Simulation summary

Compound	Space group	Case	Theory	Remark	Volume [Å³/atom]	lab value
orthorhombic ordered Mg0.75Zn0.25O	Cmmm	-	DFT-PBEsol	-	9.4	-
trigonal Ga2AlP2As	P3m1	-	GFN1-xTB (tight binding)	-	22.4	-
rhombohedral MnRuO3	R3c	+2% isotropic strain within the (0001) plane	CHGNet 0.3.0 (machine-learned potential)	-	11.1	-
rock-salt SnSe	Fm-3m	-1% biaxial strain in the (001) plane	DFT-PBE	-	27.2	unstrained SnSe (Fm-3m): volume = 27.27 Å³/atom (diffraction)
rhombohedral ordered Sr0.5Ca0.5O	R-3m	-	rigid-ion Morse (force field)	-	15.2	-
orthorhombic ordered Hf0.25Zr0.5Ti0.25S2	Pmm2	-	MACE-MPA-0 (machine-learned potential)	doubtful: it relaxed to a cell whose proportions differ from the given one's by over 8%	19.6	-
cubic LaAlO3	Pm-3m	-3% uniaxial strain along [111]	DFT (LDA)	-	10.3	unstrained LaAlO3 (Pm-3m): volume = 11.11 Å³/atom (diffraction)
hexagonal HfMoN2	P-6m2	-	optB88-vdW	-	12.8	-
trigonal Al3P2As	P3m1	-0.75% strain applied along the [0001] axis	GFN1-xTB (tight binding)	-	21.4	-
orthorhombic TlGeI3	Cmcm	-	DFT (r2SCAN)	-	37.3	-
AuCuSn2	P-3m1	+3% biaxial strain in the (0001) plane	MACE-MPA-0 (machine-learned potential)	-	22.4	-
GeH	P42/mmc	-	PET-MAD-S 1.6 (machine-learned potential)	doubtful: it relaxed to a cell whose proportions differ from the given one's by over 8%	11.9	-
orthorhombic Ga2InP2As	Imm2	-2.4% strain applied along the [100] axis	DFT-PBEsol	-	22.3	-
orthorhombic BaPbZr2O6	Pmm2	-	DFT-PBEsol	-	14.5	-
zircon-type LuVO4	I41/amd	-	DFT-PBE	-	13.1	volume = 12.80 Å³/atom (298 K, diffraction)
hexagonal BiTaC2	P63mc	-	PBE+D3(BJ)	-	18.2	-
tetragonal CaTa2Pb2	P4/nmm	-	DFT-PBEsol	-	24.5	-
orthorhombic ordered Sc0.75Ga0.25N	Pmmm	-	r²SCAN+rVV10	-	10.9	-
A15 Nb3Al	Pm-3n	-	PET-MAD-S 1.6 (machine-learned potential)	-	17.5	-
monoclinic PtNi3Ge4	Pm	-1% isotropic strain within the (100) plane	DFT-PBE	-	14.4	-
rhombohedral HgSnN2	R3m	-2.4% strain applied along the [11-20] axis	PET-MAD-S 1.6 (machine-learned potential)	-	16.2	-
Hf2NS	Pmm2	-	vdW-DF2	-	15.8	-
Ru4Co	R-3m	+1.2% biaxial strain in the (0001) plane	PET-OMat-S (machine-learned potential)	-	13.6	-
cubic elpasolite Rb2KCrF6	-	-	DFT-PBE	-	18.0	volume = 17.14 Å³/atom (diffraction)
Cd7S4Se3	R3m	-	DFT-PBEsol	-	26.2	-
orthorhombic LaGaO3	Imma	-	PBE+D3	-	12.1	LaGaO3 (Pnma): volume = 11.78 Å³/atom (diffraction)
hexagonal Ga3PAs2	P63mc	+1.6% isotropic strain within the (10-10) plane	GFN1-xTB (tight binding)	-	24.0	-
Sn6PAs3	R-3m	at 1 GPa	DFT (r2SCAN)	-	29.5	-
ZrTiN2	C2/m	-4.5% uniaxial strain along [001]	PET-MAD-S 1.6 (machine-learned potential)	-	10.7	-
rhombohedral CaMgF2I2	R-3m	-	DFT-PBE	-	33.8	-
tetragonal BaCdPF	P4/nmm	-	DFT-PBEsol	-	21.7	-
hexagonal NbSiC2	P63mc	-	PET-OMat-S (machine-learned potential)	-	12.5	-